Calculated properties

Zr6PdZn (space group #139) | anisotropic Eliashberg theory in r²SCAN | anisotropic Eliashberg Tc (r2SCAN, with any spin-orbit correction) 0.8 K
CuZn2GaTe4 (space group #121) | Boltzmann equation in r²SCAN+rVV10 | relative coherence contribution to the lattice thermal conductivity at 300 K (BTE, r2SCAN) 1.07 % | highest-to-lowest directional ratio of lattice thermal conductivity κl at 300 K obtained by solving the BTE with r2SCAN force constants 1.01 | smallest principal value of the lattice thermal conductivity tensor at 300 K from the Boltzmann transport equation with r²SCAN 12.98 W m-1 K-1 | mean ratio of phonon line width to phonon frequency at 300 K (DFT-BTE, r2SCAN) 1.00 % | Tr(κL)/3 at 300 K from DFT (r2SCAN) and the Boltzmann transport equation 13.06 W m-1 K-1
TiW2Si6 (space group I4/mmm) | DFT (r2SCAN) | theoretical density 7.94 g/cm3 | E_hull (compound itself excluded from the hull) 53 meV per atom | cohesion energy 5.74 eV atom⁻¹ | DOS at EF 0.22 per eV per atom
CaSnAs (space group #129) | r²SCAN+rVV10 | bulk modulus K 49 GPa
Hg3P8 (space group #164) | r²SCAN+D4 | theoretical density 4.92 g/cm3 | E_hull (compound itself excluded from the hull) 92 meV per atom
LaThTe6 (space group #38) | DFT (r2SCAN) | total magnetic moment per atom 0.00 μB per atom
CsCrO3F (space group #9) | DFT (r2SCAN) | total magnetic moment per atom 0.00 μB per atom
Y3Ag2Ga9 (space group Immm) | DFT (r2SCAN) | bulk modulus K 83 GPa
NbO2I (space group #62) | r²SCAN+D4 | bulk modulus K 40 GPa
Sr3Ag (space group Pnma) | DFT (r2SCAN) | current spin polarisation (positive for majority spin) -12 % | lowest plasma frequency ωp along any direction 1.77 eV | maximum plasma frequency over all directions 2.20 eV | ρλ product 38.1 10⁻¹⁶ Ω m² | ρλ along the best axis 32.8 10⁻¹⁶ Ω m² | resistivity–mean free path product along the least favorable axis 48.4 10⁻¹⁶ Ω m²
alpha-ZnCl2 | hybrid DFT (HSE06) | calculated bandgap 5.66 eV
spinel Fe2GeO4 | DFT (r2SCAN) (remark: without LO-TO splitting) | ω_max(Γ) 715 cm-1 [experiment: highest zone-centre phonon = 756 cm⁻¹ (Raman)]
ZrNbP (space group #62) | DFT (r2SCAN) | enthalpy of formation -1.20 eV atom⁻¹
cubic CdO2 | DFT (r2SCAN) | enthalpy of formation -0.67 eV atom⁻¹
Ga2GeTe (space group #122) | DD-RSH-CAM with spin-orbit coupling | calculated bandgap 1.08 eV
Cu2ZnGeTe2S2 (space group #5) | AMSET without the carriers' screening of phonons (r²SCAN's bands fitted to HSE06's, with spin-orbit coupling) | fraction of electron scattering due to polar phonons in the pure crystal at 300 K 92 % | n-type power factor anisotropy at 300 K (AMSET, best-axis peak over worst-axis value at the same doping) 1.2 | n-type PF_max at 300 K (AMSET, best axis) 15.2 μW/(cm K²) | electrical conductivity σ calculated with AMSET for 10¹⁹ cm⁻³ electron doping at 300 K 521 S/cm | AMSET-calculated mobility at 300 K for an electron concentration of 10¹⁹ cm⁻³ 325 cm²/Vs
PbNd3O6 (space group R-3), temperature: 300 | hybrid DFT (HSE06) | c-axis lattice thermal conductivity at 300 K from the Boltzmann transport equation with HSE06 4.22 W m-1 K-1
ordered BeSnAs0.5P1.5 (space group #5) | hybrid DFT (HSE06) | calculated minimum vertical gap between the valence and conduction bands 1.58 eV
melilite-type Sr2ZnSi2O7, temperature: 300, mass of: Zn, mass: 24.3 | Boltzmann equation in r²SCAN, with Zn's mass set to 24.3 | share of κ_lat due to interband phonon tunnelling at 300 K (r2SCAN, Boltzmann equation, mass substitution on one element) 18.95 % | r2SCAN BTE 4ph share of heat-carrying phonon scattering at T = 300 K with mass substitution on one element 9.7 % | phonon MFP at 50% κL accumulation at 300 K from the r2SCAN BTE with the atomic mass of one element modified 28.7 nm | a-axis lattice thermal conductivity κ_lat at 300 K with mass substitution on one element (r2SCAN, phonon BTE) 2.73 W m-1 K-1 | phonon thermal conductivity along the b axis at T = 300 K from r²SCAN Boltzmann transport calculations with the mass of one atomic species modified 2.73 W m-1 K-1 | κL along c at 300 K (r2SCAN BTE, mass of one atomic species changed) 2.09 W m-1 K-1
CuZn2AlS4 (space group I-42m) | DFT (r2SCAN) | r2SCAN Boltzmann-transport lattice thermal conductivity κl along the best-conducting direction at 300 K 12.28 W m-1 K-1
HgAs2 (space group #194) | DFT (r2SCAN) | atomic volume 28.1 Å³ per atom
BaGdPd4Si4 (space group #123) | Meep, on r²SCAN | dense-line contrast of the mask 96.3 % | two-pitch best-focus delta of the mask 6.9 nm
La4CoSn (space group #12) | DFT-PBEsol | theoretical density 7.21 g/cm3 | E_hull (compound itself excluded from the hull) 12 meV per atom | DOS at EF 1.01 per eV per atom
Bi4As3Se (space group #6) | r²SCAN+rVV10 | bulk modulus K 46 GPa
BaTeS3 (space group #62) | r²SCAN+rVV10 | enthalpy of formation -1.09 eV atom⁻¹
Tm2Ta3Ge4 (space group #14) | DFT (r2SCAN) | modulus of rigidity 95 GPa | Young's modulus of elasticity 236 GPa
V2O4F (space group #9) | r²SCAN+U | total magnetic moment per atom 0.00 μB per atom
SiPN3 (space group #4) | Boltzmann equation in the hybrid HSE06 | off-diagonal fraction κOD/κL at 300 K from phonon Boltzmann transport at the HSE06 level 0.00 % | anisotropy factor κ_lat(max)/κ_lat(min) at T = 300 K from the BTE with the HSE06 hybrid functional 1.14 | lowest directional lattice thermal conductivity at 300 K from the Boltzmann transport equation with HSE06 104.63 W m-1 K-1 | average frequency-normalised phonon broadening at 300 K at the HSE06 level 0.3 % | orientation-averaged phonon thermal conductivity at 300 K calculated with the HSE06 hybrid functional 112.01 W m-1 K-1
Cr4SnS8 (space group #216) | r²SCAN+U (remark: the magnetic order is undecided) | max. atomic moment 2.84 Bohr magnetons | saturation magnetization 0.53 T | Fermi-level spin polarization magnitude 63 % | ferromagnetic stabilization energy relative to the lowest competing magnetic order 2 meV per magnetic atom
LiAlC2O6 (space group #148), temperature: 300, grain: 20 | Boltzmann equation in PET-OMat, on a structure that the potential relaxed and DFT didn't | isotropic average of the lattice thermal conductivity κl at 300 K from MLP-based BTE calculations 6.23 W m-1 K-1 | κph at 300 K along the most thermally conductive direction, from the BTE using a machine learning potential (MLP) 7.89 W m-1 K-1 | κL along the lowest-κ direction at 300 K (MLIP, BTE) 2.90 W m-1 K-1 | κL,max/κL,min at 300 K (MLIP, BTE) 2.72 | average isotopically pure lattice thermal conductivity at 300 K (BTE, machine-learning potential) 6.27 W m-1 K-1 | mean relative phonon linewidth at 300 K (BTE, machine-learning potential) 5.38 %
Ta3AlB8 (space group #191) | r²SCAN, harmonic | lowest zone-center optical phonon frequency from r2SCAN (imaginary modes shown as negative) 80 cm-1 | ω_max(Γ) (r2SCAN, no LO-TO splitting) 888 cm-1 | DFT (r2SCAN) frequency of the lowest-lying period-doubling lattice mode (imaginary taken as negative) 30 cm-1 | largest imaginary phonon frequency (r2SCAN, given as negative, 0 if none) 0 cm-1 | r²SCAN maximum phonon frequency ω_max 890 cm-1 | average phonon frequency (r2SCAN) 482 cm-1
PbGeO3 (space group #148) | derived from AMSET without the carriers' screening of phonons (r²SCAN's bands fitted to HSE06's, with spin-orbit coupling), and from the phonons' Boltzmann equation (r²SCAN+rVV10) | dimensionless figure of merit at 900 K, optimized over hole concentration, with the phonon thermal conductivity scaled from 300 K 0.1131